r²SCAN+rVV10 gives monoclinic In4 Mn1 S8 Zn1 in Cm, No. 8 a highest magnetic moment on any atom of 4.05 μB, a magnetization of 0.00 T and an energy of the lowest non-ferromagnetic order relative to the ferromagnetic state of -73 meV per magnetic atom.
r2SCAN gives CoNi3Ge8 in Pm-3m a density of 7.50 g/cm^3, a formation energy with respect to competing phases of 49 meV/atom, a cohesive energy of 4.23 eV atom⁻¹ and a total DOS at the Fermi energy of 0.35 per eV per atom.
Experiment gives Cu3SbSe3 (Pnma) a volume of 20.70 Å³/atom (diffraction). r2SCAN gives bytízite (Cu3SbSe3) a volume per atom of 20.7 Å^3/atom.
Experimentally, CaSnO3 (GdFeO3-type perovskite, Pnma) has a bulk modulus of 163 GPa (isothermal, from high-pressure compression). r²SCAN+rVV10 gives rhombohedral calcium metastannate in R-3, No. 148 a bulk modulus B of 142 GPa.
Slack's formula on r²SCAN's elastic constants predicts that triclinic Ca7 Mo8 Ni1 O32 in P1, No. 1 has a lattice thermal conductivity estimated with the Slack equation at 300 K of 1.4 W/(m·K).
r2SCAN predicts that B32 LiZn(111) has a vacuum work function of 2.88 eV.
r²SCAN+rVV10 predicts that orthorhombic Y2 Zn3 in Immm, No. 71 has a ΔE_f of -0.35 eV atom⁻¹.
r2SCAN gives an interstitial hydrogen atom in monoclinic ordered Hf2.5Zr0.5C2 in C2/m, No. 12 a binding energy of a single interstitial H atom of 0.68 eV, a V(host + one H atom) − V(host) of 1.3 Å^3 and a ΔM_tot of the cell on adding one H atom of 0.00 μB.
In experiments on Al2S3 (P61), the formation enthalpy is -172.9 kcal/mol (298 K, combustion microbomb calorimetry). r2SCAN predicts that Al2S3 in Cc has a ΔE_f of -1.25 eV atom⁻¹.
HSE06+D3 predicts that Pb4SnTeS4 in R3m has a magnetic moment of 0.00 μB per atom.
r²SCAN+rVV10 predicts that wadeite-type K2TiSi3O9 (remark: or more) has an electron effective mass in the heaviest direction of 50 m_e.
r2SCAN predicts that tetragonal Ge2 Y3(301) in P4/mbm, No. 127 has a surface energy per unit area of 1.26 J/m2.
Experiment gives ZrSiO4 (I41/amd) a density of 4.7 g/cm³ (zircon, 298 K). r2SCAN predicts that ZrSiO4 in I41/amd has a density of 4.63 g/cm^3, a formation energy with respect to competing phases of -41 meV/atom and a cohesive energy of 7.02 eV atom⁻¹.
r2SCAN predicts that cubic O1 Zn2 Zr4(110) in Fd-3m, No. 227 has a surface energy per unit area of 1.84 J/m2.
r2SCAN gives cubic Ga1 Ni1 Sn1 in F-43m, No. 216 a mean linear thermal expansion coefficient at 300 K within the full quasi-harmonic approximation (r2SCAN) of 16.0 10⁻⁶/K and a degree of cancellation of the positive thermal expansivity contribution by negative-γ phonon modes at T = 300 K (r2SCAN meta-GGA) of 0.00 %.
In experiments on GaS (P63/mmc), the refractive index is 2.715 (at 633 nm). r²SCAN+rVV10 with independent particles and HSE06's gap, at long wavelengths predicts that beta-gallium monosulfide in P6_3/mmc, No. 194 (gap: HSE06, wavelength: 589, thickness: 500) has an index of refraction n(λ → ∞) at the independent-particle level of 2.49 and a Δn(ω→0) in the IPA of 0.048.